Calculated properties

| Crystal | Symmetry | Case | Theory | Result | measured |
|---|---|---|---|---|---|
| Fe$_{2}$OF$_{4}$ | P2/m | - | r²SCAN+U fit to orders | Curie-Weiss temperature from energy mapping -900 K | - |
| RbMnCl$_{4}$ | R$\bar{3}$ | transition: Curie | r²SCAN+U fit to orders | Curie-Weiss temperature from energy mapping 395 K; spin-wave bandwidth from exchange constants fitted to magnetic orderings 98 meV; spin-wave stiffness D from energy mapping 222 meV Å² | - |
| Na$_{4}$FeO$_{2}$F$_{3}$ | C2/m | transition: Curie | r²SCAN+U fit to orders | Curie-Weiss temperature from energy mapping 27 K | - |
| Cd2Cr3RhTe8 | C2/c | transition: Curie | r²SCAN fit to orders | Curie-Weiss temperature from energy mapping 205 K | - |
| ilmenite-type NiTiO$_{3}$ | - | transition: Néel | r²SCAN+U fit to orders | Curie-Weiss temperature from energy mapping -1 K; spin-wave bandwidth from exchange constants fitted to magnetic orderings 5 meV; magnon speed from a fit to the energies of magnetic configurations 1.3 km s⁻¹ | Curie-Weiss temperature = -11 K, highest magnon energy = 3.7 meV (at 2.4 K, by inelastic neutron scattering, on a single crystal) |
| Ba$_{2}$NbMoO$_{6}$ | Fm$\bar{3}$m | transition: Néel | r²SCAN+U fit to orders | Curie-Weiss temperature from energy mapping -444 K | - |
| LaCrO3 | Pnma | transition: Néel | r²SCAN+U fit to orders | Curie-Weiss temperature from energy mapping -271 K; spin-wave bandwidth from exchange constants fitted to magnetic orderings 43 meV; magnon speed from a fit to the energies of magnetic configurations 14.9 km s⁻¹ | Curie-Weiss temperature = -430 K (orthorhombic distorted perovskite, magnetic susceptibility) |
| K$_{2}$CoO$_{3}$ | Cmcm | transition: Néel | r²SCAN+U fit to orders | Curie-Weiss temperature from energy mapping -146 K; spin-wave bandwidth from exchange constants fitted to magnetic orderings 26 meV; magnon speed from a fit to the energies of magnetic configurations 10.5 km s⁻¹ | - |
| HgMn$_{2}$O$_{4}$ | I4$_{1}$/amd | transition: Néel | r²SCAN+U fit to orders | Curie-Weiss temperature from energy mapping -129 K | - |
| NiFeF$_{6}$ | P2$_{1}$/c | transition: Néel | r²SCAN+U fit to orders | Curie-Weiss temperature from energy mapping -288 K | - |
| Fe$_{2}$VO$_{5}$ | C2/c | transition: Néel | r²SCAN+U fit to orders | Curie-Weiss temperature from energy mapping -177 K; spin-wave bandwidth from exchange constants fitted to magnetic orderings 61 meV; magnon speed from a fit to the energies of magnetic configurations 14.8 km s⁻¹ | - |
| Ba$_{2}$Fe$_{2}$O$_{5}$ | Pmma | transition: Néel | r²SCAN+U fit to orders | Curie-Weiss temperature from energy mapping -1131 K; spin-wave bandwidth from exchange constants fitted to magnetic orderings 125 meV; magnon speed from a fit to the energies of magnetic configurations 40.7 km s⁻¹ | - |
| CrCl | P4/nmm | transition: Néel | r²SCAN+U fit to orders | Curie-Weiss temperature from energy mapping -1291 K; spin-wave bandwidth from exchange constants fitted to magnetic orderings 113 meV; magnon speed from a fit to the energies of magnetic configurations 37.5 km s⁻¹ | - |
| CoMnF$_{4}$ | Cmmm | transition: Curie | r²SCAN+U fit to orders | Curie-Weiss temperature from energy mapping -76 K; spin-wave bandwidth from exchange constants fitted to magnetic orderings 15 meV; spin-wave stiffness D from energy mapping 103 meV Å² | - |
| MnPd$_{2}$F$_{6}$ | P$\bar{3}$1m | transition: Curie | r²SCAN+U fit to orders | Curie-Weiss temperature from energy mapping -493 K; spin-wave bandwidth from exchange constants fitted to magnetic orderings 108 meV; spin-wave stiffness D from energy mapping 1674 meV Å² | - |
| rhombohedral double perovskite La$_{2}$NiMnO$_{6}$ | - | transition: Curie | r²SCAN+U fit to orders | Curie-Weiss temperature from energy mapping 340 K; spin-wave bandwidth from exchange constants fitted to magnetic orderings 184 meV; spin-wave stiffness D from energy mapping 152 meV Å² | LaMn0.5Ni0.5O3 (alloy, orthorhombic, Pnma): Curie-Weiss temperature = 300 K |
| Li$_{2}$OsNbO$_{6}$ | R3 | transition: Néel | r²SCAN fit to orders | Curie-Weiss temperature from energy mapping -542 K | - |
| Cr2OF3 | C2/c | transition: Curie | r²SCAN+U fit to orders | Curie-Weiss temperature from energy mapping -59 K | - |
| Ni$_{2}$(BO$_{3}$)F | Pna2$_{1}$ | transition: Néel | r²SCAN+U fit to orders | Curie-Weiss temperature from energy mapping -19 K | - |
| MnFe$_{3}$O$_{5}$ | Cmcm | transition: Curie | r²SCAN+U fit to orders | Curie-Weiss temperature from energy mapping -571 K | - |
| Mn$_{2}$OI$_{2}$ | I4/mmm | transition: Néel | r²SCAN+U+rVV10 fit to orders | Curie-Weiss temperature from energy mapping -527 K; spin-wave bandwidth from exchange constants fitted to magnetic orderings 43 meV; magnon speed from a fit to the energies of magnetic configurations 12.5 km s⁻¹ | - |
| MgNi3O4 | Pm-3m | transition: Néel | r²SCAN+U fit to orders | Curie-Weiss temperature from energy mapping -463 K; spin-wave bandwidth from exchange constants fitted to magnetic orderings 127 meV; magnon speed from a fit to the energies of magnetic configurations 44.1 km s⁻¹ | - |
| Mn$_{2}$O(PO$_{4}$) | C2/c | transition: Néel | r²SCAN+U fit to orders | Curie-Weiss temperature from energy mapping -117 K | - |
| KCoF$_{4}$ | Cmcm | transition: Néel | r²SCAN+U fit to orders | Curie-Weiss temperature from energy mapping -506 K; spin-wave bandwidth from exchange constants fitted to magnetic orderings 63 meV; magnon speed from a fit to the energies of magnetic configurations 26.2 km s⁻¹ | - |